At the PBE level, AlGaNa2O4 in #164 shows an average volume per atom of 12.1 Å3/atom. According to SevenNet-0 (machine-learned potential), GaAlSc2N4 in #8 (superlattice with a 1 + 1 repeat) has an average volume per atom of 10.4 Å3/atom. According to PET-OMAD-S (machine-learned potential), bct In (remark: doubtful) has an average volume per atom of 25.6 Å3/atom. In the lab, it shows a volume of 25.49 Å³/atom (diffraction). According to r2SCAN+rVV10, Nb2TiHfC2N2 in #156 (superlattice with a 1 + 1 repeat) has an average volume per atom of 10.9 Å3/atom.